Computed values

Task: estimate the r2SCAN+rVV10 result for Bi4 Ce1 Th3 (Cmmm).
Answer: mean Bader basin volume V_Bader of Ce 24.0 Å³, mean Bader basin volume V_Bader of Th 26.8 Å³ and mean Bader basin volume V_Bader of Bi 41.9 Å³

Q: What does r²SCAN give for Fe3 Ni12 Ti1 (P4/mmm)?
A: The worst-axis resistivity scaling figure of merit ρ0 × λ is 26.1 ×10⁻¹⁶ Ω m² and the transport spin polarisation is 46 %.

Q: What does r2SCAN+rVV10 shifted to the HSE06 gap give for Cs2OsS4 (P21/m)?
A: The index of refraction at 589 nm for light polarized almost perpendicular to the ac-plane is 2.35, the refractive index at 589 nm for light polarized nearly perpendicular to the ab plane is 2.65 and the refractive index at 589 nm in a direction 3° from the a axis is 2.90.

Q: What does r²SCAN give for Au4 Ga1 Mg3 (P4/mmm)?
A: The bulk modulus K is 97 GPa.

Q: What does r2SCAN+rVV10 give for H7 K1 Mg2 Na2 (I4/mmm)?
A: The electric field gradient Vzz at K is 0.23 ×10²¹ V/m², the potassium electric field gradient (EFG) asymmetry parameter is 0.00, the absolute value of eQV_zz/h at the potassium nucleus is 0.341 MHz, the max. NQR freq. (K) is 0.170 MHz, the electric field gradient Vzz at Na is -0.78 ×10²¹ V/m² and the sodium electric field gradient (EFG) asymmetry parameter is 0.00.

Task: estimate the r²SCAN result for Ag1 Nd1 Sn1 (P6₃mc).
Answer: absorptive part ε2 of the interband dielectric function averaged from 800 to 2500 nm 15

Task: estimate the r2SCAN+rVV10 result for La4 Ni1 Te3 (Cmmm).
Answer: 450 nm reflectance 26 %, 550 nm reflectance 29 %, 633 nm reflectance 32 % and 650 nm reflectance 32 %

In experiments on TeO3 (VF3-type rhombohedral (phase I, beta-TeO3), R-3c), the band gap is 3.25 eV (powder).
Q: What does HSE give for TeO3 (Pnma)?
A: The calculated E_gap is 2.86 eV.